Calculated properties

FeB-type titanium monoboride was studied in LDA (remark: doubtful: it includes the strain energy of another functional's geometry), where its formation energy equals -0.89 eV/atom. Measurements on TiB (Pnma) find a formation enthalpy of -38.3 kcal/mol (298 K, high-temperature equilibrium).

Within PET-MAD-S 1.6 (machine-learned potential), C1 Hf1 Mo1 [P3m1, no. 156] (remark: without LO-TO splitting) is found to have a highest zone-center phonon of 605 cm-1.

Within MACE-MPA-0 (machine-learned potential), alpha-Sn [Fd-3m] (-1.5% biaxial strain in the (001) plane) is found to have a lowest optical phonon at the zone centre (negative if imaginary) of 156.8 cm⁻¹.

rock-salt PbTe [Fm-3m] was studied in HSE06@PBE, where its calculated smallest direct gap equals 0.995 eV. Measurements on it find a smallest direct gap of 0.32 eV (rocksalt, 300 K).

Within LDA, C54 titanium disilicide [Fddd, no. 70] (-0.75% uniaxial strain along [010]) is found to have a volume of 13.4 Å³/atom. As measured, unstrained TiSi2 (Fddd) has a volume of 14.14 Å³/atom (diffraction).

Within WC, C4 Ta3 Zr1 [Pmmm, no. 47] is found to have a calculated band gap of 0.00 eV.

Ge1 Mo1 W1 [P3m1, no. 156] was studied in r²SCAN, where its lowest optical phonon at the zone centre (negative if imaginary) equals 25.13 cm⁻¹.

Within MACE-MPA-0 (machine-learned potential), Ge (germanium) (+1.5% biaxial strain in the (001) plane) is found to have an energy relative to the unstrained cell of 3.720 meV/atom and a mean in-plane stress, positive in tension of 1.663 GPa.

Cd1 Se4 Zn3 [Cm, no. 8] was studied in PBEsol, where its formation energy equals -0.62 eV/atom.

BeTe [F-43m] (at 6 GPa) was studied in GW (G0W0 from LDA), where its calculated band gap equals 2.54 eV. In experiments on BeTe (F-43m) at ambient pressure, the band gap is 2.8 eV.

Within PBEsol, AuIn2 [Fm-3m] (+1% biaxial strain in the (111) plane) is found to have a lattice constant a of 6.565 Å, a density of 10.02 g/cm³, a mean distance to the nearest neighbour of 2.824 Å, a shortest distance from In to its first shell of neighbours of 2.824 Å, a longest distance from In to its first shell of neighbours of 2.849 Å and a strain normal to the (111) plane of -1.044 %. In experiments on unstrained AuIn2 (CaF2 type, Fm-3m), a = 6.517 Å. In experiments on unstrained AuIn2 (Fm-3m), the density is 10.3 g/cm³.

Within PBEsol, zinc-blende BP [F-43m] is found to have a volume of 11.5 Å³/atom. As measured, it has a volume of 11.68 Å³/atom (diffraction).

Al3 Co1 Rh1 [P3m1, no. 156] was studied in PBEsol, where its density equals 5.647 g/cm³, its mean distance to the nearest neighbour equals 2.454 Å, its lattice constant a equals 4.072 Å, its lattice constant c equals 4.972 Å and its mean distance from the Rh site to its 11 nearest neighbours equals 2.594 Å.

Within PBEsol, Cu1 Ru3 [P-6m2, no. 187] is found to have a lowest optical phonon at the zone centre (negative if imaginary) of 104.8 cm⁻¹, a resistivity from phonons at 300 K (in the basal plane) of 8.476 μΩ cm, a resistivity from phonons at 300 K (along c) of 13.29 μΩ cm, an electron-phonon coupling constant λ of 0.359 and an electrons' mean free path at 300 K of 7.431 nm.

delta-AuSn [P63/mmc] (-0.8% biaxial strain in the (11-20) plane) was studied in PBEsol, where its resistivity at 300 K equals 11.1 μΩ cm. Experimentally, unstrained AuSn (nickel arsenide structure, P63/mmc) has a resistivity of 10 μΩ cm (298 K, approximate).

HfNbC2 [R-3m] was studied in MACE-MPA-0 (machine-learned potential), where its formation energy equals -0.82 eV/atom.